Within HSE06, NbS (I41md) is found to have a lowest zone-center optical phonon frequency (negative if imaginary) of 167.1 1/cm. Li2Mg2InGaO6 (C2) was studied in PBEsol, where its average high-frequency dielectric constant equals 3.914 and its isotropically averaged refractive index n(λ → ∞) equals 1.978. ZrPtPd2 (P4/mmm) was studied in r2SCAN+rVV10 (remark: doubtful: the average over energy may be far from the value at the Fermi level itself, and can even change the other way), where its electronic DOS in a window of about ±0.2 eV centered on the Fermi energy equals 0.253 states/eV per atom and its average v_F equals 3.152 10⁵ m/s. VNbCSn (P-6m2) was studied in r2SCAN+SOC, where its average volume per atom equals 14.6 A^3/atom. Ti2InC MAX phase was studied in PET-OMat-S (machine-learned potential), where its average volume per atom equals 15.2 A^3/atom. TiWMoSi6 (Fmm2) was studied in TM, where its average volume per atom equals 13.4 A^3/atom. YScO3 (P21/m) (on the lattice of LaScO3) was studied in HSE06, where its theoretical band gap equals 4.94 eV. In experiments on YScO3 (amorphous), the band gap is 6.0 eV (film). Nb2VAu2 (I4/mmm) was studied in PBEsol, where its room-temperature resistivity equals 36.8 uOhm cm. SrSiP2 (I-42d) was studied in PBEsol, where its C33 equals 56.67 GPa, its C44 equals 24.84 GPa, its highest zone-center phonon frequency of the computed cell equals 489.9 1/cm, its Poisson's ratio ν_H in the Hill approximation equals 0.297, its v_L (polycrystal) equals 5.366 km/s and its transverse acoustic velocity v_T in polycrystalline form equals 2.883 km/s. Mg2AuInSe4 (Cm) was studied in PET-MAD-S 1.6 (machine-learned potential), where its formation energy per atom equals -0.91 eV atom⁻¹. Pb5Sn2S5Se2 (R3m) was studied in r2SCAN, where its formation energy per atom equals -0.61 eV atom⁻¹. SrBa3S4 (P4/mmm) was studied in vdW-DF (remark: doubtful), where its effective mass of electrons equals 0.44 mₑ. Sn2PbSSeTe (I4mm) was studied in HSE06, where its theoretical band gap equals 0.31 eV. ZrSi4C2Ge3 (Imm2) was studied in PBEsol, where its Debye temperature from elastic constants equals 418.1 K. MnInNO (Pmc21) (on the lattice of MgInNO) was studied in PBEsol, where its theoretical band gap equals 0.00 eV. Within HSE06, rutile MoO2 (P42/mnm) is found to have an average volume per atom of 11.3 A^3/atom. In the lab, it shows a volume of 11.02 Å³/atom (diffraction). cubic BP (-2.4% (111) biaxial strain) was studied in HSE06, where its theoretical lowest direct bandgap equals 3.950 eV. In the lab, BP (F-43m) shows a smallest direct gap of 4.25 eV (film, photo- and electroreflectance). LaPdSi (P-6m2) was studied in PET-MAD-S 1.6 (machine-learned potential), where its average volume per atom equals 22.3 A^3/atom. Within HSE06, HgBeZn2S2Se2 (P2) (remark: without LO-TO splitting) is found to have a highest phonon wavenumber at q = 0 (without LO–TO splitting) of 468 1/cm. ZrTa3Ge2 (Fmm2) was studied in HISS, where its theoretical band gap equals 0.00 eV. Within r2SCAN, Ir6Zn3ZrAl2 (Immm) (-1.5% (100) biaxial strain) is found to have a first-shell Zr bond distance (max.) of 3.010 Å and an ε_zz (z normal to the (100) plane) of 1.206 %. V5Pd (Cmmm) (uniaxial strain ∥ [001]: -1.5%) was studied in r2SCAN, where its electronic DOS in a window of about ±0.2 eV centered on the Fermi energy equals 0.841 states/eV per atom, its strain energy equals 1.881 meV atom⁻¹ and its applied uniaxial stress (σ > 0 for tension) equals -3.270 GPa. HfSc3Ti4P4 (I4mm) was studied in PBEsol, where its electronic DOS in a window of about ±0.4 eV centered on the Fermi energy equals 0.718 states/eV per atom, its Hill-averaged shear modulus G_H equals 84.54 GPa, its E_Hill equals 211.3 GPa, its highest zone-center phonon frequency of the computed cell equals 377.6 1/cm, its formation energy referenced to the P4/nmm phases of ScTiP and HfTiP equals -2.688 meV atom⁻¹ and its Poisson's ratio ν_H in the Hill approximation equals 0.250. Gd3ScO (Pm-3m) (P = 6 GPa) was studied in PBEsol (remark: not the ground state), where its lowest zone-center optical phonon frequency (negative if imaginary) equals 101.2 1/cm. Within PET-MAD-S 1.6+D3(BJ) (machine-learned potential), RhBr3 (C2/m) is found to have an average volume per atom of 26.0 A^3/atom. InGa3As2SbP (Pm) was studied in HISS, where its theoretical band gap equals 0.60 eV. Sr3OS2 (P-3m1) was studied in LDA (remark: without LO-TO splitting), where its highest phonon wavenumber at q = 0 (without LO–TO splitting) equals 343 1/cm. Within MACE-MPA-0 (machine-learned potential), CdSc2O (R3m) is found to have a C44 of 46.55 GPa, a Poisson's ratio ν_H in the Hill approximation of 0.292, a v_L (polycrystal) of 5.846 km/s, a transverse acoustic velocity v_T in polycrystalline form of 3.170 km/s and a Debye temperature from elastic constants of 409.7 K. B2Cl3I3 (P-6) (P = 0.5 GPa) was studied in r2SCAN+D3(BJ), where its theoretical lowest direct bandgap equals 3.102 eV. In2S3 (Fddd) was studied in r2SCAN (remark: without LO-TO splitting), where its highest phonon wavenumber at q = 0 (without LO–TO splitting) equals 308 1/cm. Experimentally, In2S3 (beta, I41/amd) has a highest zone-centre phonon of 368 cm⁻¹ (300 K, Raman). Within PBEsol, Cs3Bi3Te2SSe3 (Cm) is found to have a Debye temperature from elastic constants of 167.2 K. Within SG4, AlInSi2O7 (C2) is found to have a theoretical lowest direct bandgap of 3.604 eV.